DFT results

According to HISS, Au3AgPd4 in R-3m has a calculated electronic band gap of 0.0 eV.
At the QSGW level, 1T-HfS2 (+1.5% biaxial strain in the (0001) plane) shows a calculated electronic band gap of 2.4 eV. Measurements on unstrained HfS2 (1T layered, P-3m1) find a band gap of 2.0 eV.
According to optB86b-vdW+U, CaSrNCl in R3m has a calculated electronic band gap of 2.0 eV.
At the HISS level, Al2Mo3Ta3C4 in P-3m1 shows a calculated electronic band gap of 0.0 eV.